Computed values

r2SCAN0 run on silver cobaltite (11-20) surface [R-3m], d_slab = 8.5 Å (remark: doubtful: the step to a band edge, which was taken from another method's bands, may not hold here) finished: calculated energy band gap = 3.17 eV
DFT-HSE06 run on MgSn2GeO4, sheet finished: calculated energy band gap = 3.35 eV
MACE-MPA-0 (machine-learned potential) run on WMoAl10 [P312], point defect In_Al (site 3 of 5), 1 of 30 replaced finished: substitution energy E_sub = 1.10 eV
DFT (LDA) run on MnP-type nickel monosilicide (100) surface, d_slab = 13.0 Å finished: D(E) averaged from about 0.2 eV below to about 0.2 eV above E_F = 0.450 states/eV per atom
DFT-PBEsol run on tungsten disulphide [P63/mmc], atomically thin sheet, 1 layer thick finished: calculated energy band gap = 1.92 eV [experimental value: WS2 (P63/mmc): optical gap 1.98 eV (nanostructure, 1 layer, room-temperature photoluminescence)]
DFT-PBEsol run on TiGeSi (010) surface [P21/c], d_slab = 4.9 Å finished: D(E) averaged from about 0.2 eV below to about 0.2 eV above E_F = 0.651 states/eV per atom
DFT-PBE run on C54 titanium digermanide (remark: doubtful: it includes the strain energy of another functional's geometry) finished: formation energy = -0.38 eV per atom
rev-vdW-DF2 run on Sb2S3 [R-3m], sheet, 2 layers finished: ionization potential (IP) = 5.88 eV
DFT-PBE run on GaAlN2 [P3m1], point defect Pb_Ga (site 1 of 2), 1 of 8 replaced (remark: doubtful) finished: total spin moment per cell = 0.125 μ_B, maximum site-projected spin moment = 0.026 μ_B
DFT (LDA) run on Ni2ZnCu (110) surface [Fm-3m], d_slab = 4.0 Å (remark: doubtful) finished: D(E) averaged from about 0.2 eV below to about 0.2 eV above E_F = 0.893 states/eV per atom
SevenNet-0 (machine-learned potential) run on KAgIn2Se2 [P-3m1] finished: G_Hill = 9.61 GPa, aggregate Young's modulus Y (VRH) = 26.45 GPa, second-order elastic constant C11 = 44.55 GPa, second-order elastic constant C12 = 27.58 GPa, second-order elastic constant C13 = 31.68 GPa, second-order elastic constant C33 = 54.10 GPa
MACE-MPA-0 (machine-learned potential) run on wurtzite cadmium(II) oxide (11-20) surface [P63mc], d_slab = 5.5 Å finished: surface energy γ = 0.75 J m-2 [experimental value: CdO (Fm-3m): mean surface energy 0.5 J/m² (rough surface enthalpy from heat of dissolution of powder, heat of solution calorimetry)]
optB88-vdW run on hafnium(IV) telluride [P-3m1], point defect Cl_Te, 1 of 18 replaced (remark: doubtful: it includes the strain energy of another functional's geometry) finished: substitution energy E_sub = -1.28 eV
DFT-r2SCAN run on Ga2Al2SbAs3 [P3m1] finished: calculated energy band gap = 0.24 eV
DFT-PBEsol run on CdZn3O4 [P3m1], point defect Zn_Cd^{0}, 32 atoms/cell finished: average outward movement of the atoms coordinating the defect site = -0.169 angstrom, largest displacement magnitude among host-lattice atoms = 0.232 angstrom
DFT-PBE run on Zr6CN3 [R3], point defect O_N (site 3 of 3), 1 of 12 replaced finished: substitution energy E_sub = -1.98 eV